Calculated properties

- Sr9Cu2Zn4O14 (C2/m): DD-r²SCANH with spin-orbit coupling computed energy gap 4.58 eV
- MgIn2SnN4 (I-42m): HSE06 computed smallest direct gap 1.31 eV, computed band gap with SOC 1.30 eV
- Th4Ni2C5 (Pmmm): r2SCAN formation energy from the elements -0.38 eV atom⁻¹
- Li2MgSiSe4 (I-4): r2SCAN bulk modulus 37 GPa
- In2SnSe (I-42d), (110) surface: r²SCAN+rVV10 γ_surf 0.49 J/m^2
- Zn2SnS4 (I-42m): G0W0@r²SCAN computed minimum direct gap minus fundamental gap from G0W0, excluding exciton binding 0.00 eV
- Cs3Sb2Br9 (cesium antimony bromide) (P-3m1): HSE06 computed smallest direct gap 2.38 eV; vs measured: optical gap 2.66 eV (powder, exciton absorption peak)
- Heusler Co2MnGa (Fm-3m): PBEsol+DMFT at 600 K with a fixed double counting smaller of the magnetic-ion shares of the valence and conduction band edge states in DMFT, taken as 0 when no gap exists or a wide band sets it 0.00 %, mean persistent Mn moment (DMFT) 3.29 Bohr magnetons
- SiSe (Cmc21): HSE06 computed smallest direct gap 1.37 eV, computed band gap with SOC 1.26 eV
- TiMnPt2 (P4/mmm), (100) surface: r2SCAN γ_surf 2.15 J/m^2
- HfMnAl (Imma): r2SCAN magnetic moment per atom 0.00 μB/atom
- Li3AlH6 (R-3), (12-32) surface: r2SCAN γ_surf 0.49 J/m^2